## Ti<sub>2</sub>CSn MAX phase
CHGNet 0.3.0 (machine-learned potential) results
volume: 15.2 Å³/atom

## tetragonal SiS2 (I-42d)
PBEsol results
lattice constant a: 5.502 Å
lattice constant c: 8.605 Å
measured: a = 5.42, c = 8.718 Å (diffraction)

## thallium(I) oxide (Tl<sub>2</sub>O), free-standing 2D crystal
PBEsol results
electron affinity: 4.11 eV

## Cd<sub>2</sub>HgS<sub>2</sub>Se (P3m1), (11-20) surface, 6.4 Å slab
PBE results
surface energy: 0.28 J/m2

## ZrSiC<sub>2</sub> (R3m), (11-20) surface, 6.6 Å slab
SevenNet-0 (machine-learned potential) results
surface energy: 1.72 J/m2

## TiV<sub>2</sub>W<sub>3</sub>N<sub>6</sub> (Imm2)
PBE results
volume: 9.6 Å³/atom

## ScAl2P3 (P-6m2), (11-20) surface, 3.6 Å film
PBE results
ionization energy: 5.15 eV

## Ba<sub>2</sub>PCl (R-3m), (11-20) surface, 11.4 Å slab
LDA results
electron affinity: 2.56 eV

## TiAl<sub>4</sub> (C2/m), (001) surface, 10.2 Å slab
PBEsol results
density of states within about 0.2 eV of the Fermi level: 0.645 states/eV per atom

## ordered Hf<sub>0.5</sub>Zr<sub>0.5</sub>N (P-3m1), substitutional Bi on the Hf site, 1 out of 8
PBE results
density of states within about 0.4 eV of the Fermi level: 0.254 states/eV per atom

## ordered Sn<sub>0.25</sub>Ge<sub>0.75</sub>Se (P2<sub>1</sub>/m), free-standing 2D crystal, layer number N = 1
LDA results
remark: doubtful
ionization energy: 4.66 eV

## SiGeO4 (C2221)
PBE results
formation energy: -2.20 eV/atom

## Ta2NbRu3 (P4/mmm)
SevenNet-l3i5 (machine-learned potential) results
volume: 16.1 Å³/atom

## ordered In<sub>0.2</sub>Al<sub>0.8</sub>Sb (Cm)
B3LYP results
calculated band gap: 1.93 eV

## VTaSe4 (P-6m2)
PBE results
density of states within about 0.4 eV of the Fermi level: 0.516 states/eV per atom
spin polarisation near the Fermi level: -12.34 %
largest spin moment on one atom: 1.018 μB

## ordered AlP<sub>0.2</sub>As<sub>0.8</sub> (R3m)
PBE results
elastic constant C13: 34.62 GPa
elastic constant C33: 140.8 GPa
elastic constant C44: 36.41 GPa
Poisson's ratio (Hill average): 0.254
Vickers hardness (empirical estimate): 6.219 GPa
longitudinal speed of sound in a polycrystal: 6.094 km/s

## Ag<sub>10</sub>SbPS<sub>8</sub> (Cm)
PBEsol results
calculated widest gap near the Fermi level: 0.692 eV
calculated gap between filled and empty levels: 0.692 eV

## GaAlNP (R3m)
PBEsol results
lattice constant a: 3.427 Å
lattice constant c: 17.89 Å
density: 3.881 g/cm³
mean distance to the nearest neighbour: 1.982 Å
shortest distance between two atoms: 1.800 Å

## PtAg<sub>3</sub>Cu<sub>4</sub> (R3m)
PET-OMat-S (machine-learned potential) results
lowest optical phonon at the zone centre (negative if imaginary): 29.13 cm⁻¹

## Sc4AlGaN6 (Cm)
revPBE results
hole mass (harmonic mean over directions): 0.464 m_e
energy of mixing from Sc2AlN3 and Sc2GaN3 in the Cmc21 structure: 2.793 meV/atom

## ordered Zr<sub>0.5</sub>Ti<sub>0.5</sub>Si<sub>0.75</sub>Ge<sub>0.25</sub> (P1)
r²SCAN results
density of states within about 0.4 eV of the Fermi level: 0.378 states/eV per atom

## HfMoAs<sub>4</sub> (Cm)
MACE-MPA-0 (machine-learned potential) results
volume: 18.3 Å³/atom

## InGa<sub>2</sub>P<sub>3</sub> (Cmc2<sub>1</sub>)
PET-OMAD-S (machine-learned potential) results
formation energy: -0.33 eV/atom

## Mg<sub>2</sub>SnSe<sub>3</sub> (Immm), substitutional Bi on the Sn site, 1 out of 5
r²SCAN results
substitution energy: 1.35 eV